compound; symmetry; system; functional; remark; result; measured
orthorhombic ZnSiAsP; I212121; -; LDA; -; energy of mixing from ZnSiP2 and ZnSiAs2 in the I-42d structure 7.593 meV/atom; -
tetragonal CuNb; P4/mmm; -; PBEsol; -; "density of states within about 0.2 eV of the Fermi level 0.864 states/eV per atom; mean Fermi velocity 5.089 10⁵ m/s; shear modulus (Hill average) 60.44 GPa; Young's modulus (Hill average) 163.2 GPa; Drude plasma energy (mean over directions) 7.557 eV; Drude plasma energy (in the basal plane) 8.413 eV"; -
Al3InS2Se4; P1; -; PBEsol; -; bulk modulus 30 GPa; -
Ti3ZrRu4; Pmmm; -; PET-MAD-S 1.6 (machine-learned potential); -; "shear modulus (Hill average) 88.70 GPa; Young's modulus (Hill average) 222.5 GPa; Poisson's ratio (Hill average) 0.254; longitudinal speed of sound in a polycrystal 5.569 km/s; transverse speed of sound in a polycrystal 3.197 km/s; elastic Debye temperature 426.0 K"; -
orthorhombic Cr3MnW2; Amm2; -; AM05; doubtful: it includes the strain energy of another functional's geometry; formation energy 0.10 eV/atom; -
trigonal Ga2Cu2YMg; P-3m1; -; PBEsol; -; "lowest optical phonon at the zone centre (negative if imaginary) 87.98 cm⁻¹; resistivity from phonons at 300 K (in the basal plane) 16.85 μΩ cm; resistivity from phonons at 300 K (along c) 26.13 μΩ cm; electron-phonon coupling constant λ 0.513; electrons' mean free path at 300 K 5.985 nm"; -
monoclinic ZnNi2La2; C2/m; -; HSE06; -; volume 20.6 Å³/atom; -
monoclinic HgCdMgSe3; Cm; -; M06-2X; -; theoretical smallest direct gap 3.805 eV; -
tetragonal GaCuZn4As; P4/mmm; -; HSE06; -; volume 16.5 Å³/atom; -
HgSn4S5; R-3m; -; MACE-MPA-0 (machine-learned potential); -; formation energy -0.33 eV/atom; -
hexagonal ZnV4C2P; P-6m2; in the unit cell of V4AlC2P; PBEsol+DMFT; -; "largest lasting moment of a d shell in the paramagnet 0.145 μB; largest instantaneous moment of a d shell 1.803 μB; mass enhancement of the quasiparticles 1.210"; -
monoclinic BiSbSe2Te; P21/m; -; BEEF-vdW; without LO-TO splitting; highest zone-center phonon 179 cm-1; BiSbSe2Te (alloy, R-3m): highest zone-centre phonon 186.6 cm⁻¹ (5 K, Raman)
rhombohedral Sc3C2; R-3m; -; r2SCAN; -; density of states within about 0.2 eV of the Fermi level 0.252 states/eV per atom; -
monoclinic YNbO4 (yttrium orthoniobate); P21/c; -; SevenNet-0 (machine-learned potential); -; "shear modulus (Hill average) 71.30 GPa; Young's modulus (Hill average) 187.0 GPa; Poisson's ratio (Hill average) 0.311; longitudinal speed of sound in a polycrystal 7.221 km/s; transverse speed of sound in a polycrystal 3.780 km/s; elastic Debye temperature 527.0 K"; -
orthorhombic Ru2WNbTa2; Cmmm; at 10 gigapascals; r²SCAN+SOC; -; theoretical band gap 0.00 eV; -
Cd2Zn3SSe4; R3m; -; r²SCAN+rVV10; doubtful: it includes the strain energy of another functional's geometry; formation energy -0.80 eV/atom; -
TlNiF6; R-3; -; PET-OMat-S (machine-learned potential); -; "elastic constant C44 38.74 GPa; Poisson's ratio (Hill average) 0.195; longitudinal speed of sound in a polycrystal 3.371 km/s; transverse speed of sound in a polycrystal 2.074 km/s; elastic Debye temperature 281.6 K"; -
monoclinic InHg2CuTe4; Cm; biaxial ε∥ = +3.6%, (010) plane; PBEsol; -; lowest optical phonon at the zone centre (negative if imaginary) 23.20 cm⁻¹; -
tetragonal InTi2TaB; P4/mmm; -; PET-OMat-S (machine-learned potential); without LO-TO splitting; highest zone-center phonon 703 cm-1; -
IrRhPt10; I4/mmm; at 4.5 GPa; HSEsol; -; density of states within about 0.4 eV of the Fermi level 1.068 states/eV per atom; -
monoclinic In3AuCa2; Cm; -; PBEsol; -; volume 24.8 Å³/atom; -
hexagonal Al2Mo2C; P63/mmc; -; r2SCAN; -; density of states within about 0.2 eV of the Fermi level 0.354 states/eV per atom; -
rhombohedral IrCr3Zr2; R-3m; -; r²SCAN+rVV10; -; formation energy -0.18 eV/atom; -
K4H3Br; Pmmm; -; PBEsol; -; formation energy -0.59 eV/atom; -
orthorhombic PtPdIr2O8; Immm; -; r2SCAN; -; mean distance from Pt to its 6 nearest neighbours 1.997 Å; -
monoclinic SbNO; Cc; -; r2SCAN; -; volume 20.1 Å³/atom; -
2H-WSe2; P63/mmc; -; HSE06+D3; -; lowest optical phonon at the zone centre (negative if imaginary) 20.78 cm⁻¹; -
Pt2NiGa; P4/mmm; +4.5% shear strain between [001] and [100]; MACE-MPA-0 (machine-learned potential); without LO-TO splitting; highest zone-center phonon 216 cm-1; -
CuAu-ordered GaAlN2; P-4m2; -; optB88-vdW; -; volume 11.2 Å³/atom; -
Cu3Au-type Pt3Zr; -; biaxial ε∥ = +0.75%, (001) plane; HSE06; -; "density of states within about 0.2 eV of the Fermi level 0.100 states/eV per atom; energy relative to the unstrained cell 2.009 meV/atom; mean in-plane stress, positive in tension 2.638 GPa"; -
orthorhombic ZnCuLaMg; Imm2; -; r2SCAN; -; volume 21.1 Å³/atom; -
cubic FeCo2Si; Fm-3m; uniaxial strain ε = -1.2% along [001]; PBEsol+DMFT; -; "largest lasting moment of a d shell in the paramagnet 2.502 μB; largest instantaneous moment of a d shell 2.712 μB"; -